B2 iron monosilicide, 6 GPa by PBEsol -> density of states N(E) averaged over approximately E<sub>F</sub> ± 0.2 eV 0.363 states/eV per atom, mean Fermi velocity ⟨v<sub>F</sub>⟩ 1.923 10⁵ m/s, VRH shear modulus G 138.4 GPa, VRH-averaged elastic modulus E 357.8 GPa, elastic modulus C<sub>11</sub> 504.7 GPa, elastic modulus C<sub>12</sub> 179.4 GPa [measured: FeSi (P213) at ambient pressure: shear modulus = 116.5 GPa (ultrasonic interferometry with synchrotron X-rays), Young's modulus = 312 GPa (polycrystal, 273 K, flexural resonance)]
TaSnSe<sub>2</sub> [P-6m2], -2.25% axial strain along [1-100] at fixed cross-section by HSE06 -> calculated band-gap energy 0.0 eV
Y<sub>3</sub>AsTe<sub>2</sub> [P-3m1] by LDA (VWN) -> density of states N(E) averaged over approximately E<sub>F</sub> ± 0.2 eV 0.486 states/eV per atom
In<sub>6</sub>AsP<sub>3</sub>Sb<sub>2</sub> [P1] by PET-MAD-S 1.6+D3(BJ) (machine-learned potential) -> volume 29 A^3/atom
In<sub>2</sub>SiS [R-3m] by HSE06 -> volume 22 A^3/atom
ordered Zn<sub>0.2</sub>Cd<sub>0.8</sub>S<sub>0.2</sub>Se<sub>0.8</sub> [Imm2] by PET-MAD-S 1.6 (machine-learned potential) (remark: without LO-TO splitting) -> top zone-centre optical mode 271 cm-1
ScNi4Au [F-43m], +3.6% uniaxial strain along [111] by PBEsol (remark: without LO-TO splitting) -> top zone-centre optical mode 364 cm-1
LaNiAl<sub>4</sub>Ge<sub>2</sub> [R-3m] by PBEsol -> ΔE<sub>f</sub> -0.5 eV atom⁻¹